Calculated properties

| formula | space group | system | theory | remark | result | observed |
|---|---|---|---|---|---|---|
| trigonal Ge3SSe3Te2 | P3m1 | -3.6% (0001) biaxial strain, out-of-plane dimension fixed | r2SCAN+rVV10 | - | DOS near E_F (about ±0.2 eV) 0.452 states/eV per atom | - |
| trigonal Ga3Au4Sb3 | P3m1 | - | PET-OMAD-S (machine-learned potential) | - | cell volume per atom 21.6 Å³/atom | - |
| NaCl-type YS | - | - | GGA-PBEsol | - | cell volume per atom 20.3 Å³/atom | volume 20.65 Å³/atom (diffraction) |
| Mg2AgAlTe4 | I-42m | -1.5% biaxial strain in the (100) plane | r2SCAN+rVV10 | - | average electron effective mass 0.18 m₀ | - |
| tellurite (TeO2) | - | under uniaxial strain of +1.6% in the [001] direction | rev-vdW-DF2 | - | energy difference ΔE with respect to the unstrained lattice 0.236 meV/atom; stress along the uniaxial loading direction (positive for tension) 0.449 GPa | - |
| tetragonal Ga2Y2Ge2N | I4/mmm | under 5 GPa pressure | r2SCAN-L | - | DOS near E_F (about ±0.2 eV) 0.352 states/eV per atom | - |
| orthorhombic NiPd | Cmcm | spins antiparallel between neighbouring (001) planes | PBEsol+SOC | - | DOS near E_F (about ±0.4 eV) 2.181 states/eV per atom; largest atomic spin magnetic moment 0.485 Bohr magnetons; max. abs. orbital moment on a single atom 0.069 Bohr magnetons | - |
| trigonal Sc2YTe3 | P-3m1 | - | HSE | - | DOS near E_F (about ±0.2 eV) 0.559 states/eV per atom | - |
| triclinic C9H5N | P-1 | (001) in-plane biaxial strain of +1.5% | PET-OMAD-S+D3(BJ) (machine-learned potential) | - | energy difference ΔE with respect to the unstrained lattice 0.163 meV/atom; mean in-plane stress (negative in compression) 0.165 GPa | - |
| orthorhombic Pd5Mn | Amm2 | - | BEEF-vdW | - | DOS near E_F (about ±0.2 eV) 1.188 states/eV per atom; spin polarization P close to the Fermi level -1.52 %; largest atomic spin magnetic moment 3.916 Bohr magnetons | - |
| ZrAg6Al | P4/mmm | - | GGA-PBEsol | without LO-TO splitting | maximum zone-center phonon frequency (no LO-TO splitting) 252 1/cm | - |
| tetragonal Bi5CN4 | I4/m | - | PET-OMAD-S (machine-learned potential) | without LO-TO splitting | maximum zone-center phonon frequency (no LO-TO splitting) 466 1/cm | - |